compound & space group & system & method & remark & result & measured \\
\hline
PdHf2 & Fm-3m, cubic & neutral oxygen interstitial defect (O_i), 24-atom supercell & AM05 & - & DOS near EF (about ±0.4 eV) 1.225 states/eV per atom & - \\
TiMoAg2Al4 & P4/mmm, tetragonal & tungsten dopant on a molybdenum site (W_Mo), 1 out of 4 & PBEsol & - & DOS near EF (about ±0.4 eV) 0.654 states/eV per atom; spin polarization ratio near the Fermi energy 13.66 %; net spin magnetic moment per cell 7.404 μB; maximum site-projected spin moment 0.793 μB & - \\
GeBiSb3Se7 & P3m1, trigonal & titanium dopant on an antimony site (Ti_Sb) (site 2 of 3), 1 out of 12 & LDA & doubtful: the moment doesn't fit the electron count, so bands are partly filled on this k-mesh & net spin magnetic moment per cell 0.563 μB; maximum site-projected spin moment 0.454 μB & - \\
Bi6Sb2Se11S & - & 2D form & MACE-MPA-0 (machine-learned potential) & - & mixing enthalpy ΔH_mix with respect to Bi3SbSe6 and Bi3SbS6 in the same 2D structure 0.582 meV atom⁻¹ & - \\
Sn3S4Se2 & Cm, monoclinic & - & PET-OMat-S+D3(BJ) (machine-learned potential) & - & ΔHf -0.5 eV atom⁻¹ & - \\
LaGaAl & - & (100)-cut slab, roughly 13 angstroms thick, using the ordered phase's crystallographic axes, outermost aluminum atoms replaced by tin & PBE & - & mean nearest-neighbor separation 2.874 Å; vertical height h between the lowest and highest atoms 11.51 Å; minimum distance d_min from a substitution site to any atom in the rest of the slab 2.779 Å & - \\
GeSi9 & R3m, rhombohedral & gallium dopant on a germanium site (Ga_Ge), 1 out of 4 & LDA & doubtful & net spin magnetic moment per cell 0.364 μB; maximum site-projected spin moment 0.051 μB & - \\
InGaSSe & R3m, rhombohedral & 2D form, 1 ML & PBE+D3(BJ) & doubtful & conduction band minimum below the vacuum level 4.5 eV & - \\
Mg3ZnO4 & C2/m, monoclinic & - & SevenNet-l3i5 (machine-learned potential) & - & mean atomic volume 10 Å3/atom & - \\
LiNiP2O7 & C2, monoclinic & neutral oxygen vacancy (V_O) (site 3 of 4), relative to the pure elements, supercell of 33 atoms & r2SCAN & - & formation enthalpy 1.0 eV & - \\
PbHgSeTe & P63mc, hexagonal & 2D form, 1 ML & HSEsol & doubtful & conduction band minimum below the vacuum level 5.3 eV & - \\
Ga2TeSe & - & 2D form & LDA & - & computed bandgap energy 1.6 eV & - \\
In4GaP5 & Cm, monoclinic & zinc dopant on an indium site (Zn_In) (site 4 of 4), 1 out of 12 & optB88-vdW & - & computed maximum bandgap in the neighbourhood of the Fermi energy 0.498 eV; computed highest occupied to lowest unoccupied eigenvalue gap 0.000 eV & undoped Ga0.2In0.8P (alloy, F-43m): band gap = 1.54 eV (single crystal, 300 K, direct, absorption) \\
half-Heusler TiPtGe & F-43m & - & r2SCAN & - & computed maximum bandgap in the neighbourhood of the Fermi energy 1.083 eV; computed highest occupied to lowest unoccupied eigenvalue gap 1.083 eV & - \\
TiNiAl4 & Amm2, orthorhombic & (010) surface, 5.9 Å slab & PBEsol & - & DOS near EF (about ±0.2 eV) 0.683 states/eV per atom & - \\
HfVNiSi2 & I-4m2, tetragonal & (100) surface, 7.5 Å slab & PBE & - & DOS near EF (about ±0.2 eV) 0.918 states/eV per atom & - \\
La2Ni2In & P4/mbm, tetragonal & (101) surface, 3.5 Å slab & r2SCAN & - & computed bandgap energy 0.0 eV & bulk La2Ni2In (P4/mbm): band gap = 0 eV (a metal, no gap) \\
PtS (platinum(II) sulfide) & P42/mmc, tetragonal & (101) surface, 18.1 Å slab & PBEsol & - & computed bandgap energy 0.4 eV & bulk PtS (P42/mmc): optical gap = 0.8 eV (298 K) \\
Sr2ZrTiO6 & I4/m, tetragonal & - & r2SCAN & - & ΔHf -3.5 eV atom⁻¹ & - \\
NbSi2 (niobium disilicide) & - & (0001)-cut slab, thickness: approx. 9 Å & PBEsol & - & cell parameter a 4.772 Å; cell length b 8.265 Å; mean nearest-neighbor separation 2.562 Å; vertical height h between the lowest and highest atoms 6.593 Å & - \\
AlH3 (aluminum hydride) & R-3c, rhombohedral & (11-20) surface, 4.5 Å slab & PET-OMAD-S+D3(BJ) (machine-learned potential) & - & surface energy 0.9 J m-2 & - \\
rock-salt strontium selenide & - & - & PET-OMAD-S+D3(BJ) (machine-learned potential) & - & polycrystalline longitudinal sound velocity 4.356 km s⁻¹; polycrystalline shear wave velocity 2.463 km s⁻¹; Debye temperature from elastic wave velocities 266.9 K & - \\
YGaAlN3 & Cm, monoclinic & - & SevenNet-0 (machine-learned potential) & - & mean atomic volume 13 Å3/atom & - \\
Y2PCl3 & P4/mmm, tetragonal & silicon dopant on a phosphorus site (Si_P), 1 out of 4 & r2SCAN & - & cell parameter a 5.576 Å; unit cell dimension c 5.274 Å; average distance from the dopant site to its 4 nearest neighbors 2.906 Å; per-atom volume change ΔV/V0 1.266 % & - \\
Mg3Cd & P63/mmc, hexagonal & (10-11) surface, 7.4 Å slab & PBEsol & - & mean nearest-neighbor separation 2.978 Å; distance between the top and bottom atomic planes of the slab 6.788 Å; minimum interatomic distance 2.938 Å & - \\
Ti5Te2Se2 & C2/m & (110) surface, 10.0 Å film & PBEsol & - & surface energy 1.4 J m-2 & - \\
HfSi2 & - & (001) film, about 9 Å thick & PBEsol & - & DOS near EF (about ±0.2 eV) 0.343 states/eV per atom & - \\
FeNiB2 & - & (010)-cut slab, roughly 7 angstroms thick, using the ordered phase's crystallographic axes, outermost iron atoms replaced by palladium & r2SCAN & - & total magnetic moment per atom 0.2 μB per atom & - \\
Si3Ge & P-4m2, tetragonal & - & Tersoff (force field) & - & largest normal-mode wavenumber at the simulation cell's Brillouin-zone center 517.9 cm^-1; enthalpy of mixing ΔH_mix with respect to pure Fd-3m germanium and Fd-3m silicon 5.782 meV atom⁻¹ & - \\
InBNSb & R3m, rhombohedral & (11-20) surface, 3.6 Å slab & PBEsol & - & conduction band minimum below the vacuum level 3.5 eV & - \\
CdZn2S2Se & Imm2, orthorhombic & bromine dopant on a selenium site (Br_Se), 1 out of 5 & PBE & - & substitutional energy 1.0 eV & - \\
In2Ga3AlP6 & C2, monoclinic & - & GFN1-xTB (tight binding) & - & G_Hill 34.60 GPa; Hill-averaged Young's modulus 89.47 GPa; largest normal-mode wavenumber at the simulation cell's Brillouin-zone center 381.4 cm^-1; Voigt-Reuss-Hill Poisson ratio ν_VRH 0.293; Vickers hardness (empirical model) 5.225 GPa; polycrystalline longitudinal sound velocity 5.513 km s⁻¹ & - \\